DFT results

r²SCAN predicts that KPb2Cl5 (P21/c) (remark: it relaxed far from the starting structure; the highest of several in any direction) has a longitudinal-optical (LO) phonon frequency at the Brillouin zone center of 227 cm^-1.
r2SCAN0 predicts that chalcopyrite CuGaTe2 (I-42d) has an atomic volume of 27.2 Å³/atom.
In experiments on Cs2AgBiBr6 (Fm-3m), the highest zone-centre phonon is 175 cm⁻¹ (single crystal, Raman spectroscopy at 532 nm). r2SCAN+rVV10 predicts that Cs2AgBiBr6 (cesium silver bismuth bromide) (Fm-3m) (remark: without LO-TO splitting) has a highest optical phonon frequency at Γ of 182 cm^-1.
MS2 gives C15 Laves phase Ir2Ce an atomic volume of 17.7 Å³/atom.
G0W0 from HSE06 predicts that hexagonal yttrium orthoaluminate (P63/mmc) (on the r2SCAN structure) has a computed band gap of 6.56 eV.
Measurements on CuGaS2 (I-42d) find a volume of 18.75 Å³/atom (diffraction). rVV10 predicts that chalcopyrite copper gallium sulfide (I-42d) has an atomic volume of 19.5 Å³/atom.
r²SCAN predicts that D03 Fe3Ga (Fm-3m) has an E_form of -0.06 eV atom⁻¹.
In the lab, HfRu (Pm-3m) shows a volume of 16.90 Å³/atom (diffraction). revTPSS gives B2 HfRu (Pm-3m) an atomic volume of 16.5 Å³/atom.
Measurements on Li2WO3(TeO3) (P21/c) find a volume of 12.21 Å³/atom (293 K, diffraction). rev-vdW-DF2 gives Li2WO3(TeO3) (P21/c) an atomic volume of 12.2 Å³/atom.
rVV10 gives Ru3Ba4O10 (Cmce) (remark: in its own antiferromagnetic order) a net spin moment of 0.00 μB per atom.
Measurements on KCuF3 (I4/mcm) find a = 5.855, c = 7.852 Å (tetragonal distorted perovskite, X-ray diffraction). revTPSS predicts that perovskite potassium copper fluoride (I4/mcm) has a unit cell dimension a of 5.870 Å and a c of 7.871 Å.
MS2 gives K2B4O7 (potassium tetraborate) (P-1) a computed smallest direct band-gap energy Eg,dir of 5.33 eV.
AM05 gives chalcopyrite lithium indium telluride an E_form of -0.59 eV atom⁻¹.
Experimentally, Ca3Cr2Si3O12 (Ia-3d) has a bulk modulus of 155 GPa (uvarovite, powder, 298 K, Birch fit with B' fixed at 5, high-pressure X-ray diffraction). revTPSS predicts that Ca3Cr2Si3O12 (Ia-3d) has a K0 of 152 GPa.
Experimentally, Ni2SiO4 (Fd-3m) has a = 8.044 Å (296 K, diffraction). PBE0 predicts that Ni2SiO4 (nickel orthosilicate) (Fd-3m) has a unit cell dimension a of 8.043 Å.
optB88-vdW gives GaCl3 (gallium trichloride) (C2/m) a unit cell dimension a of 11.877 Å, a b lattice parameter of 6.830 Å, a c of 6.926 Å and a lattice angle β of 125.20 degrees.
Experimentally, CrS (C2/c) has a formation enthalpy of -0.8066 eV/atom (monoclinic, 298 K). GGA-PBEsol predicts that monoclinic chromium(II) sulfide has an E_form of -0.56 eV atom⁻¹.
r2SCAN+rVV10 predicts that MgTe2O5 (Pbcn) has a computed smallest direct band-gap energy Eg,dir of 2.69 eV.
BLYP gives Ni13Nd3B2 (P6/mmm) (remark: 4f moments left out) a m_spin(Ni) of 0.28 μB.
r²SCAN gives Nb2Cs3AsSe11 (Cc) an E_form of -0.91 eV atom⁻¹.
Measurements on NdScO3 (Pnma) find a = 5.776, b = 8.003, c = 5.576 Å (orthorhombic perovskite, Pnma setting, powder X-ray diffraction, on the paper's own axes). r2SCAN+D3 predicts that orthorhombic perovskite neodymium scandate has a unit cell dimension a of 5.784 Å, a b lattice parameter of 7.992 Å and a c of 5.564 Å.
Measurements on Ni3V2O8 (Cmce) find a volume of 10.70 Å³/atom (diffraction). BLYP gives Ni3V2O8 (Cmce) an atomic volume of 11.2 Å³/atom.
Measurements on KTaO3 (Pm-3m) find a C44 of 109 GPa (cubic, single crystal, 298 K). optB86b-vdW gives cubic potassium tantalate a second-order elastic constant C33 of 444 GPa, a second-order elastic constant C44 of 100 GPa and a second-order elastic constant C66 of 100 GPa.
Experiment gives FeSi (P213) a bulk modulus of 184.7 GPa (B20, powder, 300 K, X-ray diffraction in diamond anvil cell). rev-vdW-DF2 gives epsilon-iron monosilicide a K0 of 220 GPa.
RPA gives TmAu3 (Pmmn) (on the r2SCAN structure) an E_form of -0.74 eV atom⁻¹.
As measured, RbH2PO4 (Fdd2) has a volume of 13.04 Å³/atom (diffraction). r2SCANh gives tetragonal rubidium dihydrogen phosphate an atomic volume of 12.9 Å³/atom.
When GeS (Pnma) is measured, the smallest direct gap is 1.7 eV (single crystal, 20 K, photoreflectance). r2SCANh gives α-germanium monosulfide a computed smallest direct band-gap energy Eg,dir of 1.79 eV.
Experimentally, Mn2SiO4 (Pnma) has a longitudinal speed of sound of 6.988 km/s (olivine, single crystal, 298 K, Hill average of single-crystal constants, resonance), a transverse speed of sound of 3.636 km/s (olivine, single crystal, 298 K, Hill average of single-crystal constants, resonance) and a Debye temperature of 535 K (300 K, from elastic constants). r²SCAN predicts that Mn2SiO4 (Pnma) has a longitudinal sound velocity of 6.89 km s⁻¹, a transverse sound velocity vt of 3.49 km s⁻¹ and a Debye temp. of 512 K.
As measured, NiMnSb (F-43m) has a = 5.909 Å (C1_b half-Heusler, 298 K). HSE06+D3 predicts that half-Heusler NiMnSb has a unit cell dimension a of 5.841 Å.
Measurements on Ag (Fm-3m) find a shear modulus of 30.3 GPa (fcc), a Young's modulus of 82.7 GPa (isotropic), a Poisson's ratio of 0.367 (fcc), a C11 of 119 GPa (single crystal) and a C12 of 93.4 GPa (single crystal, 293 K). HSE06+D3 gives Ag (Fm-3m) an aggregate shear modulus of 37.9 GPa, an E (polycrystalline average) of 102 GPa, an orientation-averaged Poisson's ratio of 0.353, a second-order elastic constant C11 of 141 GPa, a second-order elastic constant C12 of 104 GPa and a second-order elastic constant C13 of 104 GPa.
As measured, SmAlO3 (Pnma) has a volume of 10.46 Å³/atom (diffraction). revPBE+D3 predicts that SmAlO3 (Pnma) has an atomic volume of 10.5 Å³/atom.
r2SCANh predicts that kyawthuite (BiSbO4) (C2/c) has a computed band gap of 4.30 eV.